Simulation summary

Bi6MoO12 (R-3) by the Bethe-Salpeter equation (on r2SCAN's bands) → BSE binding energy of the lowest singlet exciton 0.384 eV, energy offset ΔE of the lowest optically bright exciton from the lowest singlet state 130 meV, energy difference ΔE between the first non-dark singlet state and the lowest singlet state 0.000 meV, total oscillator strength per unit volume of the lowest-energy bright exciton 0.18 per nm³, oscillator strength of the first bright exciton along its strongest polarization direction 0.3 per nm³, singlet–triplet exchange splitting of the lowest exciton 70.9 meV
Mn2CoSn3 (Cmmm) by DFT-r2SCAN → atomic volume 19.4 Å^3/atom
K2ZnO2 (Ibam) by r2SCAN+rVV10 → magnetic moment 0.00 μ_B/atom
In2AsP (I-42d) by HSE06+D3 → formation energy per atom -0.29 eV per atom
Zr2Fe3Si (No. 194), neutral vacancy on the Fe sublattice, iron chemical potential at its upper limit by DFT-r2SCAN → E_f 2.93 eV
La2NiO4 (No. 64), interstitial C atom by r2SCAN+U → E_b of one added C atom -3.94 eV, change in cell volume induced by one extra carbon atom 9.8 Å³, difference in total cell magnetic moment (with minus without one interstitial C atom) 0.00 Bohr magnetons
K2Zn3S4 (No. 72) by DFT-HSE06 → calculated min. direct gap 3.90 eV; vs experiment: K2Zn3S4 (P2/c): band gap 3.7 eV (powder, diffuse reflectance)
CeNiB4 (No. 139) by r2SCAN+rVV10 → volumetric mass density 6.53 g/cm^3, E_hull (compound itself excluded from the hull) -18 meV per atom, E_coh 6.36 eV per atom, DOS(E_F) 0.68 per eV per atom
Y3In (P63/mmc) by DFT-r2SCAN → elongation of the equilibrium morphology 1.02, equilibrium morphology flatness 1, ⟨γ⟩_Wulff 1.011 J m-2, formation energy E_f of 5 nm NPs -0.119 eV per atom, sphericity Ψ of the equilibrium particle shape 0.95
Ge3SiO8 (No. 154) by DFT-r2SCAN → depth of the in-gap state of the self-trapped hole 2.07 eV, self-trapping energy E_ST of a hole 0.808 eV
Ca2GaSbO6 (012) (No. 14) by DFT-r2SCAN → E_surf 1.57 J m-2
MnRu4Ga3 (No. 139) by DFT-r2SCAN → bulk elastic modulus 225 GPa
Ti2NbC3 (No. 164) by DFT-r2SCAN → atomic volume 10.5 Å^3/atom
Ba2V2O7 (barium divanadate) (No. 2) by G0W0@r2SCAN → calculated direct–fundamental quasiparticle gap difference (G₀W₀, electron–hole interaction neglected) 0.03 eV
BaCuBi (No. 194) by r2SCAN+rVV10 → formation energy per atom -0.68 eV per atom
Pt5CdAs (No. 123) by DFT-r2SCAN → bulk elastic modulus 205 GPa
Th3Co2Si3 (No. 63) by DFT-r2SCAN → formation energy per atom -0.66 eV per atom
HgCdO2 (No. 122) by DFT-HSE06 → calculated band gap 0.00 eV
Hf2Ta2CN3 (No. 12), nonmagnetic calculation by DFT-r2SCAN → volumetric mass density 14.21 g/cm^3, E_coh 7.70 eV per atom, DOS(E_F) 0.25 per eV per atom
berlinite (aluminum orthophosphate), (01-12) face by r2SCAN+rVV10 → EA (semi-local DFT) 1.71 eV, IE (semilocal DFT) 8.24 eV
Ho5SiS4 (001) (No. 87) by RPBE (remark: on (001), next to Ho and Si) → RPBE activation energy for N2* dissociation 1.74 eV, DFT-RPBE N2 dissociation barrier starting from the gas-phase molecule 1.50 eV, DFT-RPBE energy of side-by-side N2 dissociation products -0.73 eV, RPBE transition-state energy for N2 dissociation 1.503 eV
Nb5Ge3B (P63/mcm), partner: Ag(111), face: (1 0 0) by DFT-r2SCAN → work of adhesion W_ad on Ag(111) (r2SCAN) 1.77 J m-2, W_ad/W_coh with Ag(111) (r2SCAN) 0.98, γ_int with Ag(111) (r2SCAN) 1.13 J m-2
Sr3Al8 (No. 71), interstitial N atom by DFT-r2SCAN (remark: in a cell of 22 atoms) → E_b of one added N atom 1.52 eV, change in cell volume induced by one extra nitrogen atom -13.1 Å³
WO3 (Pnma), V on W's site by the study of a defect (r2SCAN, against HSE06's band edges) → mid-gap defect formation energy in the most favourable chemical-potential limit 1.17 eV
Co4GaSe8 (No. 216) by DFT-r2SCAN → shear modulus 18 GPa, modulus of elasticity 50 GPa
Cu2GeTe2S (No. 9) by DFT-r2SCAN → formation energy per atom -0.16 eV per atom
NiRh2 (No. 71) by DFT-r2SCAN → bulk elastic modulus 236 GPa
Zn2ScSbO6 (No. 146) by a hybrid's calculation of manganese's light (HSE06 ΔSCF on r2SCAN+U's structure, scaled to measurement) → Mn²⁺ emission energy 1.783 eV
c-sodium tetraselenophosphate, As on the Se site by r2SCAN+rVV10, against HSE06's band edges → deepest defect level measured from the nearest band edge 0.71 eV, dopant acceptor ionization energy E_A − E_V 1.30 eV
LaOF (lanthanum oxide fluoride) (No. 216) by DFT-HSE06 → magnetic moment 0.00 μ_B/atom
Rb24La7MoSb16O48 (No. 164) by DFT-r2SCAN → formation energy per atom -2.07 eV per atom
Hg2CdSe2S (No. 36) by r2SCAN+rVV10 → volumetric mass density 7.05 g/cm^3, E_hull (compound itself excluded from the hull) 39 meV per atom, E_coh 2.27 eV per atom